Task: estimate the r²SCAN result for ZnAu₂O₄ [I4₁/amd].
Answer: ρ_calc 8.76 g/cm^3, formation energy ΔEcp relative to the most competing phases 91 meV/atom and cohesive energy (E_coh) 3.29 eV atom⁻¹

Task: estimate the r²SCAN result for MgZn₂O₃ [Cc].
Answer: ρ_calc 4.76 g/cm^3, formation energy ΔEcp relative to the most competing phases 33 meV/atom and cohesive energy (E_coh) 4.24 eV atom⁻¹

Q: What does r²SCAN give for tantalum hemicarbide (Ta₂C) [R3̄m]?
A: The magnetization M is 0.0 μB/atom.

Task: estimate the r²SCAN result for CaNi₂Zn₃ [P6/mmm].
Answer: bulk modulus B0 100 GPa

Q: What does r²SCANh give for MgHfGe₃O₉ [R3̄]?
A: The average volume per atom is 10 Å^3/atom.

Q: What does r²SCAN give for the (10-10) surface of Tc3Co [P63/mmc] (no spin)?
A: The work function φ is 4.7 eV.

Q: What does r²SCAN give for Eu₄MgC₃P₂ [I4̄m2] (remark: the magnetic order is undecided)?
A: The magnetization M is 2.8 μB/atom.

Task: estimate the RPA on RPBE's orbitals, for r²SCAN's lowest face result for NbZnGaAl [Pmmm].
Answer: surface energy γ (RPA) 1.15 J/m²

Q: What does r²SCAN+rVV10 give for In₃Se₄S [R3̄m]?
A: The calculated band gap is 0.0 eV.

Q: What does r²SCAN give for Be2AsN3 [Cmc21]?
A: The shear modulus is 165 GPa and the E is 390 GPa.

Q: What does r²SCAN give for PbMgTeO₆ [P4₂nm]?
A: The ΔHf is -1.5 eV atom⁻¹.

As measured, GaAl2N3 (alloy, P63mc) has a band gap of 4.87 eV (film, optical transmittance and reflectance).
Task: estimate the DD-RSH-CAM with spin-orbit coupling result for GaAl₂N₃ [P3m1].
Answer: calculated band gap 5.0 eV